According to r2SCAN, Pt3Al7 (Im-3m) has an average volume per atom of 17 Å³ per atom.
According to r2SCAN+rVV10, RbNa2In3Br6 (C2/m) has an average volume per atom of 33 Å³ per atom.
According to r2SCAN, CrPd5Au6 (Immm) has an average volume per atom of 16 Å³ per atom.
At the r2SCAN level, La2YMgCo (P4/mmm) shows an average volume per atom of 30 Å³ per atom.
At the r2SCAN+rVV10 level, NbSBr3 (C2/c) shows an average volume per atom of 28 Å³ per atom.
At the r2SCAN+U level, YBiCr2O6 (R3) shows an average volume per atom of 11 Å³ per atom.
At the r2SCAN level, Mg5AgAu3 (P6_3/mcm) shows an average volume per atom of 18 Å³ per atom.
At the r2SCAN level, AgAu5Ga2 (Immm) shows an average volume per atom of 17 Å³ per atom.
At the r2SCAN level, MgIrGa2 (P2_1/c) shows an average volume per atom of 16 Å³ per atom.
According to r2SCAN, monoclinic PbTeO3 has an average volume per atom of 18 Å³ per atom. Experimentally, PbTeO3 (C2/c) has a volume of 17.79 Å³/atom (diffraction).
According to r2SCAN+rVV10, Na4Ac3ScS8 (R-3m) has an average volume per atom of 25 Å³ per atom.
According to r2SCAN+rVV10, KSrPSe4 (P2_1/m) has an average volume per atom of 29 Å³ per atom.
At the r2SCAN level, ScPtAg (Cmcm) shows an average volume per atom of 17 Å³ per atom.
According to r2SCAN, Tl3PaF8 (Pm-3m) has an average volume per atom of 19 Å³ per atom.
At the r2SCAN+rVV10 level, C7H3O2N2Cl (P-1) shows an average volume per atom of 12 Å³ per atom. When C7H3O2N2Cl (P-1) is measured, the volume is 12.91 Å³/atom (294 K, diffraction).
At the r2SCAN level, Zr3AuZn2 (P4/mmm) shows an average volume per atom of 19 Å³ per atom.
According to r2SCAN, Bi6GaO12 (R-3) has an average volume per atom of 14 Å³ per atom.
According to r2SCAN, TaVIrPt (Pmmm) has an average volume per atom of 15 Å³ per atom.
According to r2SCAN+U, K2Fe2NpO6 (Cm) has an average volume per atom of 15 Å³ per atom.
At the r2SCAN+rVV10 level, YBiPdSe3 (Cmcm) shows an average volume per atom of 24 Å³ per atom.
According to r2SCAN, TlFe2S2 (Cmcm) has an average volume per atom of 20 Å³ per atom.
According to r2SCAN, Ca5Sn (Cmmm) has an average volume per atom of 35 Å³ per atom.
At the r2SCAN+rVV10 level, LaAuSbS (R-3m) shows an average volume per atom of 27 Å³ per atom.
At the r2SCAN level, CaPd7Bi2 (I4/mmm) shows an average volume per atom of 19 Å³ per atom.